Computed values

ZnCd4S2Se3 (R3m, #160), (0001) biaxial strain, ε = +1%
functional: DFT-HSE06
cell volume per atom: 27 Å³/atom

4H-SiC (P63mc), +2.4% uniaxial strain along [11-20]
functional: GFN1-xTB (tight binding)
cell volume per atom: 11 Å³/atom
measured: unstrained SiC (R3m): volume = 10.33 Å³/atom (diffraction)

Ca2PtNi3 intermetallic (R-3m, #166)
functional: r2SCAN-L
cell volume per atom: 16 Å³/atom

Sn2S3Se (C2/m)
functional: r2SCAN+rVV10
cell volume per atom: 24 Å³/atom

rock-salt strontium monoselenide
functional: OFR2
cell volume per atom: 30 Å³/atom
measured: volume = 30.23 Å³/atom (diffraction)

Ta2C (P-31m)
functional: DFT-HSE06
cell volume per atom: 14 Å³/atom
measured: Ta2C (P-3m1): volume = 13.77 Å³/atom (293 K, diffraction)

BaPt3Ga4 intermetallic (P4/mmm, #123)
functional: DFT-HSE06
cell volume per atom: 20 Å³/atom

titanite-type CaGe2O5 (C2/c, #15), -1% uniaxial strain parallel to [010]
functional: rigid-ion Morse (force field)
cell volume per atom: 12 Å³/atom
measured: unstrained CaGe2O5 (P1): volume = 11.28 Å³/atom (diffraction)